HSE06 run on ordered ZnSn0.5Ge0.5WO6 (P-3, trigonal) finished: calculated direct band gap = 3.946 eV
rMGGAC run on tetragonal SrWO4, +4.5% shear deformation between [001] and [100] (remark: doubtful) finished: reciprocal of the direction-averaged inverse hole effective mass = 2.576 m_e
r2SCAN run on Sr2CuGaO3S (P4/nmm), +5.4% shear strain between [001] and [110] finished: conduction-band effective mass = 0.30 m_e
r2SCAN+D3(BJ) run on C6H3F3 (C2/c, monoclinic) (remark: doubtful) finished: reciprocal of the direction-averaged inverse hole effective mass = 6.889 m_e
GAM run on ordered PbSe0.5Te0.5 (Fd-3m, cubic) finished: mean atomic volume = 35.5 Å³/atom
LDA run on stannite Cu2FeSnS4 (remark: not the ground state; doubtful: it includes the strain energy of another functional's geometry) finished: ΔEf = -0.45 eV/atom [experimental value: formation enthalpy -417.3 kJ/mol (298.15 K, calorimetry of reaction from binary sulfides)]
HSE06+D3(BJ) run on ZrTaSe2Te2 (P-3m1, trigonal), external pressure of 0.5 GPa finished: mean atomic volume = 23.5 Å³/atom
HSE12s run on kesterite Cu2ZnSiS4, lattice fixed to that of Cu2ZnGeS4 finished: calculated bandgap energy = 3.15 eV [experimental value: unstrained Cu2ZnSiS4 (orthorhombic, wurtzite-derived, Pmn21): band gap 3.25 eV]